| Crystal | Symmetry | System | measured | Functional | Result |
|---|---|---|---|---|---|
| macedonite (lead titanium oxide) | - | Ga at the Pb position, Ga doping level: 25% | - | GGA-PBEsol | a-axis length 3.818 Å; c 4.427 Å; mean distance between the dopant and its 8 nearest neighbours 2.552 Å; change in average atomic volume 2.594 % |
| In₃Sb₂As | P3m1, trigonal | - | - | GGA-PBE | a-axis length 4.591 Å; c 11.24 Å; theoretical density 5.365 g/cm^3; avg. NN distance rNN 2.774 Å; average distance from Sb to its 4 nearest neighbors 2.847 Å |
| TaTiN2 | P-6 | Bi substituting for Ta (3-fold site), 11.1% Bi | - | GGA-PBEsol | a-axis length 5.169 Å; c 5.650 Å; mean distance between the dopant and its 3 nearest neighbours 2.353 Å; change in average atomic volume 1.798 % |
| Si₂CGe | P-4m2, tetragonal | Bi at the Ge position, 1 out of 8 | - | GGA-PBEsol | a-axis length 3.438 Å; c 10.37 Å; mean distance between the dopant and its 4 nearest neighbours 2.697 Å; change in average atomic volume 1.412 % |
| fcc iridium | Fm-3m, cubic | - | a = 3.839 Å (293 K), density 22.55 g/cm³ (fcc, 298 K) | GGA-PBEsol | a-axis length 3.831 Å; theoretical density 22.70 g/cm^3; avg. NN distance rNN 2.709 Å; minimum interatomic distance 2.709 Å |
| Be3CdO4 | Pm | Ag substituting for Cd, 1 in 4 | - | GGA-PBEsol | a-axis length 4.524 Å; unit cell dimension b 2.807 Å; c 5.950 Å; mean distance between the dopant and its 4 nearest neighbours 2.201 Å; change in average atomic volume -0.322 % |
| ordered Mg₀.₅Cd₀.₅Te | R3m, rhombohedral | - | - | GGA-PBEsol | a-axis length 4.576 Å; c 22.34 Å |
| Ni₃Pt₂ | C2/m, monoclinic | - | - | GGA-PBE | a-axis length 8.250 Å; unit cell dimension b 3.741 Å; c 5.849 Å; theoretical density 14.50 g/cm^3; avg. NN distance rNN 2.572 Å; interaxial angle β in the conventional cell 134.1 degrees |
| zirconium pentatelluride (ZrTe₅) | Cmcm, orthorhombic | W at the Zr position, 1 out of 6 | - | rev-vdW-DF2 | a-axis length 3.950 Å; unit cell dimension b 14.55 Å; c 13.77 Å; mean distance between the dopant and its 8 nearest neighbours 2.857 Å; change in average atomic volume -1.369 % |
| ordered In₀.₅Ga₀.₅Se | Pmn2₁, orthorhombic | Pb at the In position, Pb doping level: 12.5% | - | GGA-PBEsol | a-axis length 3.985 Å; unit cell dimension b 4.361 Å; c 10.78 Å; mean distance between the dopant and its 4 nearest neighbours 2.839 Å; change in average atomic volume -0.942 % |
| WO3 | P4/nmm | Ta substituting for W, 12.5% Ta | - | GGA-PBE | a-axis length 5.407 Å; c 3.953 Å; mean distance between the dopant and its 5 nearest neighbours 1.951 Å; change in average atomic volume 0.746 % |
| zinc-blende carborundum | - | Ga at the Si position, 1 out of 16 | - | GGA-PBE | a-axis length 4.410 Å; change in average atomic volume 1.447 % |
| GeSb₂Se₄ | - | Bi at the Se position (next to 3 Ge) in a sheet, 1 out of 16 | - | GGA-PBEsol | a-axis length 3.976 Å; separation of the outermost nuclei along the surface normal 10.55 Å; mean distance between the dopant and its 3 nearest neighbours 2.808 Å; change in the in-plane area per atom 1.440 % |
| wurtzite aluminium nitride | P6₃mc, hexagonal | C at the N position, C doping level: 4.17% | - | r²SCAN | a-axis length 3.119 Å; c 4.966 Å; mean distance between the dopant and its 4 nearest neighbours 1.961 Å; change in average atomic volume 0.740 % |
| SiO2 | - | (110) film, about 9 Å thick | - | GGA-PBEsol | a-axis length 2.693 Å; unit cell dimension b 5.953 Å; avg. NN distance rNN 1.739 Å; separation of the outermost nuclei along the surface normal 8.255 Å |
| NbTaLiKO₆ | R3, rhombohedral | - | - | GGA-PBE | a-axis length 5.638 Å; c 14.17 Å; theoretical density 5.311 g/cm^3; avg. NN distance rNN 1.999 Å; average distance from K to its 3 nearest neighbors 2.749 Å |
| AlNaSi | P4/nmm, tetragonal | Sn at the Al position, 1 out of 8 | - | r²SCAN | a-axis length 4.173 Å; c 7.289 Å; mean distance between the dopant and its 4 nearest neighbours 2.679 Å; change in average atomic volume 3.073 % |
| stannite-type ZnCu₂GeTe₄ | - | - | a = 5.95, c = 11.89 Å (powder X-ray diffraction) | r²SCAN | a-axis length 6.033 Å; c 11.96 Å |
| rhombohedral germanium(II) selenide | - | - | c = 10.01 Å (powder XRD) | rev-vdW-DF2 | a-axis length 3.962 Å; c 10.20 Å |
| Al5P3As2 | Cm | - | - | GGA-PBEsol | a-axis length 6.802 Å; unit cell dimension b 3.927 Å; c 16.19 Å |
| AgAlO2 | P63/mmc | Hg substituting for Al, under +1% of biaxial strain in the (0001) plane, 25% Hg | - | GGA-PBEsol | a-axis length 2.911 Å; c 12.64 Å; mean distance between the dopant and its 6 nearest neighbours 2.282 Å; change in average atomic volume 4.061 % |
| Hf3Zr3N4 | Cm | O substituting for N (site 4 of 4), 25% O | - | GGA-PBEsol | a-axis length 15.63 Å; unit cell dimension b 3.217 Å; c 5.575 Å; mean distance between the dopant and its 6 nearest neighbours 2.302 Å; change in average atomic volume 0.214 % |
| Zn₅Mg₂O₇ | R3m, rhombohedral | Ga at the Zn position (site 5 of 5), 1 out of 15 | - | GGA-PBE | a-axis length 3.280 Å; c 55.92 Å; mean distance between the dopant and its 4 nearest neighbours 1.920 Å; change in average atomic volume 0.627 % |
| Al₂GaP₃ | Imm2, orthorhombic | - | - | GGA-PBEsol | a-axis length 3.861 Å; unit cell dimension b 11.59 Å; c 5.460 Å; theoretical density 2.946 g/cm^3; avg. NN distance rNN 2.362 Å; average distance from Ga to its 4 nearest neighbors 2.360 Å |